monoclinic Al2Ge2O7 (001) (#15), 13.7 Å slab; PBE0@PBE; calculated E_gap: 6.1 eV
Al2PAs (R3m), (11-20) surface, 9.9 Å film; HSE; calculated E_gap: 1.5 eV
orthorhombic Ga2AlAs2Sb (100) (#31), 6.2 Å slab; HSE06@PBE; calculated E_gap: 0.7 eV
rhombohedral In2TeSe (#160), free-standing 2D crystal, thickness of 3 layers; r²SCAN+D3(BJ); calculated E_gap: 0.9 eV
LiNiO2 (C2/m), (100) surface, 4.7 Å film; GGA-PBEsol; calculated E_gap: 0.2 eV [experiment: bulk LiNiO2 (R-3m): band gap = 0.4 eV (powder)]
hexagonal Na3Sb (P63/mmc); RPBE; calculated E_gap: 0.6 eV [experiment: band gap = 1.1 eV (α)]
RbNaHI (P4mm); HSE06@PBE; calculated E_gap: 4.3 eV
tetragonal Cd2ZnS2Se (#119); PBE0@PBE; calculated E_gap: 2.7 eV
1T-hafnium disulfide (#164); LDA; calculated E_gap: 0.5 eV [experiment: band gap = 1.96 eV (1T octahedral layered)]
hexagonal TaNbN2 (#174); RPBE; calculated E_gap: 0.0 eV
orthorhombic HfTiSi4 (#38); WC; calculated E_gap: 0.0 eV
orthorhombic Ge5Si (100) (#44), d_slab = 6.1 Å, hydrogen termination; r²SCAN; calculated E_gap: 1.6 eV
CrB-type calcium monosilicide (001), 9.7 Å slab; revPBE+D3(BJ); calculated E_gap: 0.0 eV
cubic NaCu3TiSe4 (#215); LDA; calculated E_gap: 1.2 eV
rutile TiO2 (P42/mnm), (110) surface, 13.0 Å film; PBE0+D3(BJ)-ATM; calculated E_gap: 4.4 eV [experiment: bulk TiO2 (rutile, P42/mnm): band gap = 3.1 eV (bulk)]
zinc oxide (10-10), 8.4 Å slab; GGA-PBEsol; calculated E_gap: 1.0 eV [experiment: bulk ZnO (P63mc): band gap = 3.2 eV (bulk)]
orthorhombic PbBiFeTiO6 (#44); GGA-PBEsol; calculated E_gap: 0.5 eV
orthorhombic cadmium antimonide (010) (#61), 8.3 Å slab; TPSS; calculated E_gap: 0.7 eV [experiment: bulk CdSb (Pbca): band gap = 0.46 eV (298 K)]
monoclinic Ge3Si3P4As2 (#8); HSE06@PBE; calculated E_gap: 0.8 eV
trigonal PbSbAsO6 (#149); GGA-PBEsol; calculated E_gap: 2.0 eV
GeCr2SiSe6 (R3), sheet, 1 layer; rVV10; calculated E_gap: 0.9 eV
NbWMo, thin film exposing the (010) face, ≈9-Å-thick layer with the outermost Mo substituted by Ta, indices in the ordered crystal's lattice basis; PBEsol+SOC; calculated E_gap: 0.0 eV
rhombohedral Bi2Se3 (R-3m), sheet, 1 layer; HSE; calculated E_gap: 1.5 eV [experiment: Bi2Se3 (tetradymite-type layered, R-3m): optical gap = 0.52 eV (few layers, film, 6 layers, optical absorption)]
trigonal zinc tin arsenide (11-20) (#156), 4.2 Å slab; HSEsol; calculated E_gap: 1.9 eV [experiment: bulk ZnSnAs2 (chalcopyrite, I-42d): band gap = 0.73 eV (300 K)]
monoclinic BiSb3Se3Te3 (#8), free-standing 2D crystal, thickness of 2 layers; r²SCAN; calculated E_gap: 0.5 eV
W2S3Se (Pm), sheet, 1 layer; rev-vdW-DF2; calculated E_gap: 1.8 eV
B1 hafnium carbide (001), 14.0 Å slab; RPBE; calculated E_gap: 0.0 eV
cubic lead telluride (#225); r²SCAN+rVV10; calculated E_gap: 1.0 eV [experiment: band gap = 0.31 eV (cubic, 298 K)]
rhombohedral Cd2HfTiO6 (#146); r²SCAN; calculated E_gap: 3.0 eV
monoclinic Ge2SSe (#11); HSE06@PBE; calculated E_gap: 1.4 eV [experiment: Ge2SSe (alloy, Pnma): band gap = 1.28 eV (optical absorption)]
hexagonal palladium(II) selenide (10-10) (#194), 9.9 Å slab; GGA-PBEsol; calculated E_gap: 0.0 eV [experiment: bulk PdSe (P42/m): band gap = 0.2 eV (thermal gap)]
Sn2BiNbO6 (R3), sheet, 1 layer; HSE06@PBE; calculated E_gap: 3.9 eV